{"compound": "trigonal BaSrHgAs₂", "space_group": "P3m1, No. 156", "method": "GGA-PBE", "remark": "doubtful: it includes the strain energy of another functional's geometry", "formation energy [eV/atom]": -0.8}
{"compound": "tetragonal Y₂Ti₂GeSi", "space_group": "P4mm, No. 99", "system": "neutral missing Si atom, calculated in a cell of 24 atoms", "method": "DFT-LDA", "mean outward shift of the defect site's first shell of neighbours [Å]": 0.013, "largest shift of a host atom [Å]": 0.026}
{"compound": "1T-SnSSe", "system": "two-dimensional (2D) nanosheet, thickness of 3 layers", "method": "PBE+D3(BJ)", "remark": "doubtful", "electron affinity [eV]": 5.7}
{"compound": "BaCu2As2", "system": "(101) film, about 8 Å thick (on the ordered crystal's own axes), with Sb for the outermost As", "method": "DFT-LDA", "density of states within about 0.2 eV of the Fermi level [states/eV per atom]": 0.473}
{"compound": "orthorhombic ZrTiGe₂Si₂", "space_group": "F222, No. 22", "method": "GGA-PBEsol", "volume [Å³/atom]": 16}
{"compound": "monoclinic GaAl₅P₆", "space_group": "Cm, No. 8", "system": "neutral missing Al atom (site 1 of 5), calculated in a cell of 36 atoms", "method": "PBEsol+D3(BJ)", "remark": "doubtful: the moment doesn't fit the electron count, so bands are partly filled on this k-mesh", "net spin moment of the cell [μB]": 1.208, "largest spin moment on one atom [μB]": 0.203}
{"compound": "rhombohedral Cs₂O (112̄0)", "space_group": "R3̄m, No. 166", "system": "slab thickness = 6.4 Å", "method": "PET-OMAD-S (machine-learned potential)", "surface energy [J/m2]": 0.2}
{"compound": "rhombohedral BiSbTe₃", "space_group": "R3m, No. 160", "method": "DFT-LDA", "theoretical gap between filled and empty levels [eV]": 0.068}
{"compound": "tetragonal TiNiSi₄", "space_group": "P4/mmm, No. 123", "system": "substitutional Pt on the Ni site, 1/4 substitution", "method": "r2SCAN+rVV10", "density of states within about 0.4 eV of the Fermi level [states/eV per atom]": 0.305}
{"compound": "Cr3S4-type FeTi2S4", "space_group": "C2/m", "system": "(001) surface, 10.5 Å film", "method": "GGA-PBE", "magnetic moment [μB/atom]": 0.4}
{"compound": "orthorhombic TaNbAsP", "space_group": "Imm2, No. 44", "method": "PET-OMAD-S (machine-learned potential)", "remark": "without LO-TO splitting", "highest zone-center phonon [cm-1]": 373}
{"compound": "rhombohedral GeSn₂N₄", "space_group": "R3m, No. 160", "method": "PET-OMat-S (machine-learned potential)", "shear modulus (Hill average) [GPa]": 107.1, "Young's modulus (Hill average) [GPa]": 264.9, "elastic constant C11 [GPa]": 328.2, "elastic constant C12 [GPa]": 96.89, "elastic constant C13 [GPa]": 68.59, "elastic constant C33 [GPa]": 383.1}
{"compound": "chalcopyrite LiGaTe₂", "space_group": "I4̄2d, No. 122", "method": "GGA-PBEsol", "formation energy [eV/atom]": -0.6}
{"compound": "trigonal HfZr₂CN₂", "space_group": "P3m1, No. 156", "system": "neutral Hf antisite on the Zr site (next to 3 C and 3 N), 24-atom supercell, elemental reference states", "method": "GGA-PBEsol", "formation energy [eV]": -0.1}
{"compound": "tetrataenite (NiFe)", "system": "(110) surface plane, slab thickness = 14.0 Å", "method": "WC", "remark": "doubtful: it includes the strain energy of another functional's geometry", "surface energy [J/m2]": 2.8}
{"compound": "AgLiS", "space_group": "Cmcm", "system": "(100) surface, 4.5 Å film", "method": "DFT-LDA", "mean distance to the nearest neighbour [Å]": 2.328, "distance between the film's outermost nuclei [Å]": 2.747, "shortest distance between two atoms [Å]": 2.316}
{"compound": "rhombohedral AgCu", "space_group": "R3̄m, No. 166", "method": "r²SCAN", "lattice constant a [Å]": 2.776, "lattice constant c [Å]": 13.11, "density [g/cm³]": 9.764, "mean distance to the nearest neighbour [Å]": 2.709, "shortest distance between two atoms [Å]": 2.709, "measured": "AgCu (amorphous): density 9.75 g/cm³ (metallic glass)"}
{"compound": "orthorhombic Pb₂ZrTiO₆", "space_group": "Pmm2, No. 25", "system": "substitutional P on the O site (next to 2 Zr), 16.7% P doping", "method": "PBEsol0", "remark": "doubtful", "net spin moment of the cell [μB]": 0.187, "largest spin moment on one atom [μB]": 0.056}
{"compound": "monoclinic Ga₂AlN₃", "space_group": "Cm, No. 8", "system": "substitutional C on the N site (site 4 of 6), 16.7% C doping", "method": "GGA-PBE", "lattice constant a [Å]": 11.89, "lattice constant b [Å]": 3.154, "lattice constant c [Å]": 7.713, "mean distance from the doped site to its 4 nearest neighbours [Å]": 2.011, "change in volume per atom [%]": 2.084}
{"compound": "orthorhombic ordered CdSe₀.₆Te₀.₄ (100)", "space_group": "Imm2, No. 44", "system": "slab thickness = 9.0 Å", "method": "GGA-PBE", "mean distance to the nearest neighbour [Å]": 2.667, "distance between the film's outermost nuclei [Å]": 7.508, "shortest distance between two atoms [Å]": 2.617}
{"compound": "NaCu4O4", "space_group": "P-3m1", "method": "GGA-PBE", "remark": "doubtful", "density of states within about 0.4 eV of the Fermi level [states/eV per atom]": 0.709}
{"compound": "AuPdSn2", "space_group": "P-3m1", "method": "GGA-PBE", "formation energy [eV/atom]": -0.3}
{"compound": "rhombohedral Sb₂S₃", "space_group": "R3̄m, No. 166", "method": "PBE+D3(BJ)", "volume [Å³/atom]": 24, "measured": "Sb2S3 (Pnma): volume 24.37 Å³/atom (diffraction)"}
{"compound": "trigonal Al₅GaN₆ (101̄0)", "space_group": "P31m, No. 157", "system": "slab thickness = 9.4 Å", "method": "DFT-LDA", "ionization potential [eV]": 6.1}
{"compound": "orthorhombic ordered Cd₀.₅Zn₀.₅O (010)", "space_group": "Pmc2₁, No. 26", "system": "slab thickness = 12.0 Å", "method": "DFT-LDA", "electron affinity [eV]": 5.6}
{"compound": "Ti2SeS", "space_group": "Imm2", "system": "(100) surface, 10.0 Å film", "method": "GGA-PBE", "surface energy [J/m2]": 1.4}
{"compound": "tetragonal Ag₄WO₄", "space_group": "I4/mmm, No. 139", "method": "r²SCAN", "formation energy [eV/atom]": -0.8}
{"compound": "NiAs-type CrTe (112̄0)", "space_group": "P6₃/mmc, No. 194", "system": "slab thickness = 10.1 Å", "method": "GGA-PBEsol", "mean distance to the nearest neighbour [Å]": 2.688, "distance between the film's outermost nuclei [Å]": 8.181, "shortest distance between two atoms [Å]": 2.642}
{"compound": "rhombohedral TlAuP₂ (112̄0)", "space_group": "R3m, No. 160", "system": "slab thickness = 6.1 Å", "method": "GGA-PBEsol", "work function [eV]": 4.7}
{"compound": "Ga3Al2P5", "space_group": "Cm", "system": "(010) surface, 5.7 Å film", "method": "PBE+D4", "remark": "doubtful: it includes the strain energy of another functional's geometry", "surface energy [J/m2]": 1.2}
{"compound": "orthorhombic SnGe₃Si₂N₈", "space_group": "Imm2, No. 44", "method": "GGA-PBEsol", "lattice constant a [Å]": 5.789, "lattice constant b [Å]": 5.834, "lattice constant c [Å]": 8.226}
{"compound": "NbW₃Te₄Se₄", "system": "two-dimensional (2D) nanosheet", "method": "r²SCAN", "mean distance to the nearest neighbour [Å]": 2.609, "height between the outermost atoms [Å]": 3.809, "lattice constant a [Å]": 6.943, "lattice constant b [Å]": 11.98, "mean distance from Te to its 3 nearest neighbours [Å]": 2.748}